{"formula": "B20 RhGe", "sg": "P213", "experimental value": "RhGe (Pnma): melting point = 1550 K", "xc": "PBEsol", "melting point [K]": 1319}
{"formula": "Co₃NiSi₈", "sg": "Pm3̄m, cubic", "case": "+2% uniaxial deformation along [110]", "xc": "r2SCAN", "volume [Å³ per atom]": 13}
{"formula": "Hg₄SSe₃", "sg": "Pm, monoclinic", "xc": "SevenNet-0 (machine-learned potential)", "shear modulus (Hill average) [GPa]": 9.08, "Young's modulus (Hill average) [GPa]": 25.46}
{"formula": "CaF2-type nickel disilicide", "case": "-1.5% uniaxial deformation along [001]", "xc": "PBE", "lowest optical phonon at the zone centre (negative if imaginary) [cm⁻¹]": 299.4}
{"formula": "CoRu₃Ge₂Si₂", "sg": "Pm, monoclinic", "xc": "WC", "density of states within about 0.2 eV of the Fermi level [states/eV per atom]": 0.668, "spin polarisation near the Fermi level [%]": -7.54, "largest spin moment on one atom [μB]": 0.539}
{"formula": "RuPtRh₂Al₈", "sg": "C2/m, monoclinic", "xc": "PBE", "density [g/cm³]": 5.767, "mean distance to the nearest neighbour [Å]": 2.537, "lattice constant a [Å]": 8.262, "lattice constant b [Å]": 6.057, "lattice constant c [Å]": 8.285, "β of the conventional cell [°]": 94.39}
{"formula": "HgPtAs", "sg": "P4/nmm, tetragonal", "case": "under 1.5 GPa pressure", "xc": "WC", "remark": "doubtful", "density of states within about 0.2 eV of the Fermi level [states/eV per atom]": 0.461}
{"formula": "SeS₂ (selenium disulfide)", "sg": "C2, monoclinic", "case": "ε_biax = +2% in the (010) plane", "xc": "PBE+D3(BJ)", "longest distance from Se to its first shell of neighbours [Å]": 2.421, "strain normal to the (010) plane [%]": -2.477}
{"formula": "ZrNbO₄", "sg": "P2₁/m, monoclinic", "xc": "SevenNet-l3i5 (machine-learned potential)", "lowest optical phonon at the zone centre (negative if imaginary) [cm⁻¹]": 84.91}
{"formula": "L21 TaFe₂Al", "xc": "PBEsol", "shear modulus (Hill average) [GPa]": 148.7, "Young's modulus (Hill average) [GPa]": 369.5, "Poisson's ratio (Hill average)": 0.242, "longitudinal speed of sound in a polycrystal [km/s]": 6.414, "transverse speed of sound in a polycrystal [km/s]": 3.741, "elastic Debye temperature [K]": 532.5}
{"formula": "RbMoRuAs₂", "sg": "I4̄m2, tetragonal", "case": "+2.4% uniaxial deformation along [110]", "xc": "PBE", "lattice constant a [Å]": 3.919, "lattice constant c [Å]": 15.40, "density [g/cm³]": 6.074, "mean distance to the nearest neighbour [Å]": 2.738, "shortest distance from Rb to its first shell of neighbours [Å]": 3.520, "longest distance from Rb to its first shell of neighbours [Å]": 4.321}
{"formula": "MnNiP", "sg": "P-62m", "case": "+0.8% biaxial strain in the (11-20) plane", "xc": "PBEsol", "volume [Å³ per atom]": 11}